DFT results

Formula & Space group & System & Method & Volume [Å³ per atom] & expt. \\
\hline
TiSiOF6 & P21 & - & r2SCAN+rVV10 & 12.4 & - \\
B₃CuNb₅ & Pmc2₁, orthorhombic & - & r2SCAN & 12.9 & - \\
NiO₄W & I4₁md, tetragonal & - & r2SCAN+U & 10.8 & NiO4W (P2/c): volume = 10.65 Å³/atom (diffraction) \\
ZrTi2Nb & P6/mmm & - & r2SCAN & 19.2 & - \\
Bi & Im3̄m, cubic & non-spin-polarized & r2SCAN+rVV10 & 30.6 & Bi (R-3m): volume = 35.38 Å³/atom (diffraction) \\
GeNb₂O₇ & P2₁/c, monoclinic & - & r2SCAN+rVV10 & 11.0 & - \\
BeCaMnP₂ & P3̄m1, trigonal & - & r2SCAN & 17.7 & - \\
half-Heusler NiSbY & - & - & HSEsol & 20.4 & volume = 20.96 Å³/atom (diffraction) \\
PbTiO3 & Pbcm & - & r2SCAN & 17.0 & PbTiO3 (P4mm): volume = 12.67 Å³/atom (158 K, diffraction) \\
BiLi₅O & P2₁, monoclinic & - & r2SCAN & 15.5 & - \\
Fe₁₆Hf₃SbTi₄ & P4̄3m, cubic & - & r2SCAN & 13.9 & - \\
Mn₂O₅P & C2/c, monoclinic & - & r2SCAN+U & 11.3 & - \\
MnNbS₂ & R3m, rhombohedral & - & r2SCAN & 17.0 & - \\
AlMo₄N₅ & I4/mmm, tetragonal & - & r2SCAN & 9.7 & - \\
O₇Ru₂Ti & C222₁, orthorhombic & - & r2SCAN+rVV10 & 10.4 & - \\
Sr2AsI & R-3m & - & r2SCAN & 36.2 & - \\
GaO₄YZn & P2₁/c, monoclinic & - & r2SCAN & 12.2 & - \\
Fe2Co4GaSi & P4/mmm & - & r2SCAN & 11.2 & - \\
AlBiSi₂ & P1, triclinic & - & r2SCAN+rVV10 & 23.0 & - \\
C₂Ca-II & C2/c, monoclinic & - & r2SCAN+rVV10 & 15.8 & C2Ca (P-1): volume = 16.32 Å³/atom (diffraction) \\
CrNiSi₂ & P4/mmm, tetragonal & - & r2SCAN & 11.4 & - \\
ordered Sr₀.₄Ca₀.₆O & Pmmn, orthorhombic & - & r2SCAN & 15.1 & - \\
Cu₃O₅Zr & P1̄, triclinic & - & r2SCAN & 10.9 & - \\
N₂O₇V & P2₁/c, monoclinic & - & r2SCAN+U+rVV10 & 13.2 & - \\
AlAs₂Ti & Pmn2₁, orthorhombic & - & r2SCAN+rVV10 & 20.1 & - \\
CuCoO(AsO4) & Pnma & - & r2SCAN+U+rVV10 & 11.6 & - \\
Fe₂MoO₆ & Cc, monoclinic & - & r2SCAN+U & 10.8 & - \\
ClO₄PSn₂ & P1̄, triclinic & - & r2SCAN+rVV10 & 18.1 & ClO4PSn2 (Ama2): volume = 17.37 Å³/atom (diffraction) \\
OsSbTe & P2₁/c, monoclinic & - & r2SCAN+rVV10 & 22.2 & - \\
Au2RuTe3 & Cm & - & r2SCAN+rVV10 & 22.6 & - \\
MgVCrCuZnSn & C2/m & - & r2SCAN & 16.1 & - \\
Al₃Fe₅HfMo & C2/m, monoclinic & - & r2SCAN & 13.4 & - \\